Calculated properties

- InGa$_5$N$_6$ (P3m1, #156): PBE orientationally averaged effective hole mass (harmonic average) 0.489 m_e
- D022-Ga$_3$Ti, -3% [110] uniaxial strain: r2SCAN DOS within ~0.2 eV of E$_F$ 0.305 states/eV per atom, average v$_F$ 6.451 10⁵ m/s, energy difference ΔE with respect to the unstrained lattice 12.70 meV/atom, uniaxial stress (tension positive) -9.087 GPa
- AgAsO$_2$ (C2, #5), +1% [001] uniaxial strain: PBEsol a 9.264 Å, unit-cell edge length b 4.440 Å, lattice parameter c 6.763 Å, crystal density 5.477 g/cc, mean NN distance 1.898 Å, minimum first-shell coordination distance d$_{min}$ of Ag 2.292 Å
- Sn$_3$S$_2$Se (C2/m, #12): rev-vdW-DF2 atomic volume 25.1 Å³/atom
- ordered Ge$_{0.25}$Si$_{0.75}$O$_2$ (P3, #143), uniaxial [0001] strain of +1.6%, laterally clamped: PBEsol mean NN distance 1.633 Å, minimum first-shell coordination distance d$_{min}$ of O 1.620 Å, maximum distance from O to its first-shell neighbors 1.743 Å
- ordered GeSe$_{0.5}$Te$_{0.5}$ (P4/mmm, #123), at 2 gigapascals: r2SCAN calculated electronic band gap 0.00 eV
- Ta$_2$HfSi$_6$ (C222, #21): r2SCAN DOS within ~0.2 eV of E$_F$ 0.197 states/eV per atom
- MgCd3Te4 (P3m1), +1% uniaxial strain along [11-20]: MACE-MPA-0 (machine-learned potential) atomic volume 36.5 Å³/atom
- Pt3NiGe2Si2 (Pm), +1.5% biaxial strain in the (001) plane: PBEsol calculated electronic band gap 0.00 eV
- AlGaNAs (R3m, #160): r2SCAN DOS within ~0.2 eV of E$_F$ 0.113 states/eV per atom
- Mo$_2$P$_3$F$_3$ (Cmmm, #65): PBE calculated electronic band gap 0.00 eV
- CdNa$_6$I$_8$ (Fm$\bar{3}$m, #225): PET-OMAD-S (machine-learned potential) frequency of the lowest Γ-point optical mode (negative values denote imaginary frequencies) 35.98 cm^-1
- VPtS2Se2 (P-3m1), -0.8% biaxial strain in the (0001) plane: PBE+D3(BJ) magnetic moment per atom 0.19 μ_B/atom
- TlSe-type InTe: LAK atomic volume 37.4 Å³/atom [observed: InTe (Fm-3m): volume = 29.22 Å³/atom (diffraction)]
- CdSiN$_2$ (R3m, #160), constrained to the ZnSiN$_2$ lattice: PBEsol (remark: without LO-TO splitting) highest-frequency Γ mode without LO–TO splitting 1216 cm^-1
- beta-tridymite SiO$_2$ (P6$_3$/mmc, #194): PBE (remark: doubtful) orientationally averaged effective hole mass (harmonic average) 1.494 m_e
- SnCuAuAg (P3m1, #156): AM05 (remark: doubtful: it includes the strain energy of another functional's geometry) formation energy per atom 0.18 eV/atom
- Zr3C2 (P63/mmc), at 2 GPa: PBEsol atomic volume 15.2 Å³/atom
- CdTeMoO6 (P-421m), +2% biaxial strain in the (001) plane: PET-MAD-S 1.6+D3(BJ) (machine-learned potential) atomic volume 14.2 Å³/atom [observed: unstrained CdTeMoO6 (P-421m): volume = 14.05 Å³/atom (diffraction)]
- Mg2SSe (P3m1), at 1 GPa: GW (G0W0@PBE) calculated electronic band gap 4.27 eV
- Si-II, uniaxial [110] strain of +2.4%, laterally clamped: r2SCAN (remark: without LO-TO splitting) highest-frequency Γ mode without LO–TO splitting 302 cm^-1 [observed: unstrained Si (Fd-3m): highest zone-centre phonon = 523 cm⁻¹ (298 K, Raman scattering)]
- ordered Sn$_{0.25}$Si$_{0.75}$ (Imm2, #44): MS2 calculated lowest direct bandgap 0.736 eV
- W$_3$Ti$_5$C$_4$ (R3m, #160), biaxially strained by +0.5% in the (0001) plane: PET-MAD-S 1.6 (machine-learned potential) atomic volume 12.8 Å³/atom
- Ga$_4$ZnCdO$_8$ (F$\bar{4}$3m, #216): PBEsol a 8.503 Å, crystal density 6.317 g/cc, mean NN distance 2.005 Å
- CdSn$_4$S$_5$ (I$\bar{4}$m2, #119): vdW-DF-C09 (remark: doubtful: it relaxed to a cell whose proportions differ from the given one's by over 8%) formation energy per atom -0.42 eV/atom
- ordered Si$_{0.5}$Ge$_{0.5}$ (C2/m, #12): PBEsol bulk modulus B$_0$ 81 GPa
- TiHfPb$_2$O$_6$ (P4/mmm, #123), at 4 gigapascals: HSE06 calculated electronic band gap 2.83 eV
- Nb$_3$TaZn$_2$Ge$_4$Sb$_2$ (I4mm, #107): WC DOS within ~0.4 eV of E$_F$ 0.605 states/eV per atom
- HfSi$_2$O$_6$ (C2, #5): PBE frequency of the lowest Γ-point optical mode (negative values denote imaginary frequencies) 71.06 cm^-1, ⟨ε$_∞$⟩ 2.592, n$_{avg}$ (long-wavelength limit, mean over directions) 1.610
- BiSbTe$_3$ (P3m1, #156), +1.5% [11$\bar{2}$0] uniaxial strain: r²SCAN+D3(BJ) atomic volume 33.9 Å³/atom
- cubic MnRbF$_3$, +3% [110] uniaxial strain: r2SCAN largest atomic spin magnetic moment 4.551 μB
- SnZnO$_2$ (P4/nmm, #129): PBE+D3(BJ) average electron effective mass 0.37 m_e